r²SCAN predicts that ScPt2ZnGa2 in P-3m1 has an ε1 at 633 nm of -3.9 and an imaginary relative permittivity (2nk) at 633 nm of 13.
r²SCAN predicts that KSr2TaO5 in Immm has an electron DOS effective mass of 2.7 m_e, a CB effective density of states at 300 K of 1.1e+20 cm⁻³, a gap to the next-higher conduction band of 0.00 eV, a hole effective mass of 3.5 m_e, a valence band DOS mass of 7.3 m_e and a VB effective density of states at 300 K of 5e+20 cm⁻³.
r²SCAN predicts that ZrMoP in Pnma has a mean Bader effective charge QB of Zr of 1.45 e, a mean Bader effective charge QB of Mo of 0.10 e and a mean Bader effective charge QB of P of -1.55 e.
r2SCAN+rVV10 predicts that Nd5Bi3 in P63/mcm has a R(450 nm) of 43 %, a R(550 nm) of 36 %, a R(633 nm) of 41 % and a R(650 nm) of 42 %.
r²SCAN gives Sc2PtAl8 in P4/mmm a R(450 nm) of 59 %, a R(550 nm) of 57 %, a R(633 nm) of 55 % and a R(650 nm) of 54 %.
r2SCAN+rVV10 gives CuAl5Te8 in P-42m an electron effective mass in the ab plane of 0.61 m_e and a me* along c of 0.34 m_e.
HSE06 gives Yb2S3 in Pnma a highest Yb on-site moment magnitude within atom-centered spheres of 0.97 Bohr magnetons.
r²SCAN predicts that AgAu5Si in P4/mmm has a mean Bader effective charge QB of Ag of 0.29 e, a mean Bader effective charge QB of Au of -0.27 e and a mean Bader effective charge QB of Si of 1.04 e.
r²SCAN predicts that NiAuZn2 in P4/mmm (remark: metallic, and in good metals electrons carry most of the heat) has a Pugh ratio (K/G) of 5.40, a speed of sound (longitudinal) of 3.99 km s⁻¹, a vt of 1.54 km s⁻¹, a mean sound velocity vm of 1.74 km s⁻¹, a Debye temperature of 217 K and a lower limit of lattice thermal conductivity of 0.69 W/(m K).
r²SCAN predicts that In2Ga7Sn in Cmmm has an interband ε2 at 3 eV of 9.0 and an interband ε2 at 5 eV of 1.8.
In the lab, Mn3V2O8 (Cmce) shows a bulk modulus of 116 GPa (high-pressure XRD to 12 GPa). r2SCAN+U gives Mn3V2O8 in Cmce a K0 of 113 GPa.
r²SCAN predicts that TcO2 in P21/c has a largest sphere-integrated spin magnetic moment of 1.18 Bohr magnetons and an energy difference E_non-AM − EAM between the most stable non-altermagnetic and altermagnetic orders of -57 meV per magnetic atom.
r²SCAN gives Ca5AgAu4 in P4/mmm a K0 of 52 GPa.
HSE06 predicts that Ni4GaP in Pmc21 has a calculated electronic band gap of 0.00 eV.
r²SCAN gives Sr3Rh4Ge4 in Immm a mean Bader effective charge QB of Sr of 1.39 e, a mean Bader effective charge QB of Rh of -0.80 e and a mean Bader effective charge QB of Ge of -0.24 e.
r²SCAN predicts that Ag3B5O9 in P212121 has a stiffness coefficient c11 of 183 GPa, a stiffness coefficient c12 of 64.6 GPa, a stiffness coefficient c13 of 48.6 GPa, a stiffness coefficient c22 of 141 GPa, a stiffness coefficient c23 of 25.2 GPa and a stiffness coefficient c33 of 144 GPa.